Crystal  Space group  Case  Theory  Remark  Result  expt.
orthorhombic nickel monogermanide  -  -  DFT (PBEsol)  -  mean atomic volume 13.1 Å³ per atom  volume = 13.40 Å³/atom (diffraction)
rock-salt ScN  Fm-3m  -  MACE-MPA-0 (machine-learned potential)  -  E_f -1.96 eV/atom  formation enthalpy = -75 kcal/mol (298 K)
CoNiSi4  R-3m  (11-20) surface, 7.6 Å film  DFT (LDA)  -  electronic density of states near the Fermi level (within about 0.2 eV) 0.454 states/eV per atom  -
La4Ti3O12  R-3  neutral H at an interstitial site, 38-atom simulation cell, with respect to the elemental phases  SevenNet-0+D3(BJ) (machine-learned potential)  -  defect formation energy 0.25 eV  -
BiSbSe3  Cm  freestanding sheet, 1 ML  PBE+D3(BJ)  doubtful  E_vac − E_CBM 4.90 eV  -
ScSbSeTe2  R3m  freestanding sheet, 2-layer-thick film  optB88-vdW  doubtful  ionization energy 5.86 eV  -
Sc3AlN4  R-3m  (11-20)-oriented surface, slab thickness = 4.6 Å  hybrid DFT (HSE06)  -  ionization energy 3.79 eV  -
HfZrS3Te  P3m1  neutral vacancy on the S sublattice (site 2 of 3), 24-atom supercell  r2SCAN+rVV10  -  electronic density of states near the Fermi level (within about 0.4 eV) 0.315 states/eV per atom  -
1T-SnSe2  P-3m1  -  HSE06@PBE  -  computed band gap Eg 0.92 eV  band gap = 1.2 eV (300 K, optical absorption)
BaSeS  Cc  (010) surface, 7.4 Å film  HSE06@PBE  -  computed band gap Eg 2.00 eV  -
ilmenite-type zinc metatitanate  -  Sb substituting for Ti, 1 of 8 replaced  DFT (r2SCAN)  -  total spin moment ms of the cell 1 μB; max. atomic spin moment ms 0.157 μB  -
fcc nickel  -  (001)-oriented surface, slab thickness = 10.5 Å  DFT (PBE)  -  surface formation energy 2.19 J/m2  Ni (fcc, Fm-3m): mean surface energy = 2.27 J/m² (best value, extrapolated to 0 K)
SnPbSi3CGe4  Cm  -  PET-MAD-S 1.6 (machine-learned potential)  -  arithmetic mean of the Voigt and Reuss shear moduli 37.16 GPa; E_Hill 95.07 GPa; highest Γ-point phonon frequency of the simulation cell 690.4 cm⁻¹  -
tin(IV) oxide  P3221  (0001)-oriented surface, slab thickness = 12.8 Å  PET-OMat-S+D3(BJ) (machine-learned potential)  -  surface formation energy 0.67 J/m2  -
iridium monosilicide  P213  (001)-oriented surface, slab thickness = 4.7 Å  DFT (LDA)  -  ionization energy 5.06 eV  -
WTeSe  Pm  freestanding sheet, 1 ML  DFT (LDA)  doubtful  ionization energy 4.97 eV  -